DFT results

GaAlSb2 (R3m), at 1 GPa by PET-OMAD-S (machine-learned potential) → V/N 28.3 Å^3/atom
PdNi (Pm-3m) by r²SCAN+rVV10 → computed band gap 0.00 eV
NbPdGe (P63mc) by MS2 → DOS near EF (about ±0.2 eV) 0.627 states/eV per atom
L12 NbRu3 (Pm-3m), -1.6% biaxial strain in the (111) plane by r2SCAN (remark: without LO-TO splitting) → top zone-centre optical mode 222 cm^-1
InGaAl2P2Sb2 (Pm) by PBEsol → shear modulus (VRH average) 32.07 GPa, aggregate Young's modulus Y (VRH) 82.16 GPa, maximum zone-centre phonon frequency ω_max of the modelled cell 431.4 cm^-1, enthalpy of mixing ΔH_mix from the Pmc21 end members GaAlPSb and InAlPSb 9.481 meV/atom, Poisson's ratio νH in the Hill approximation 0.281, empirically estimated Vickers hardness 4.843 GPa
niobium diphosphide (C2/m), +1.2% uniaxial strain along [010] by PBEsol → V/N 15.7 Å^3/atom
IrRhAl4 (C2/m) by MACE-MPA-0 (machine-learned potential) (remark: without LO-TO splitting) → top zone-centre optical mode 418 cm^-1
In3AlSb3As (Cm) by PBEsol → formation enthalpy -0.12 eV atom⁻¹
aluminum monotelluride (Fm-3m), +1.5% uniaxial strain along [001], other dimensions held by LDA+SOC → DOS near EF (about ±0.2 eV) 0.457 states/eV per atom, mean Fermi speed 9.510 10⁵ m/s
Ga2AlNAs2 (I-4m2) by HSE06 → electron effective mass m* 0.11 m0
titanium nitride bromide (R-3m) by HSE06+D3(BJ) → V/N 15.4 Å^3/atom; vs measured: TiNBr (Pmmn): volume = 18.26 Å³/atom (diffraction)
GaAl3P2Bi2 (R3m), +1.5% biaxial strain in the (0001) plane by SG4 → lowest ω_opt(Γ) (< 0 if imaginary) 23.74 cm^-1